Computed values

pentatungsten trisilicide (I4/mcm), +1.6% biaxial strain in the (110) plane / r2SCAN meta-GGA / computed band gap 0.00 eV; vs measured: unstrained W5Si3 (I4/mcm): band gap 0 eV (a metal, no gap)
cesium fluorosilicate (Fm-3m) / RS-DDH / computed band gap 12.53 eV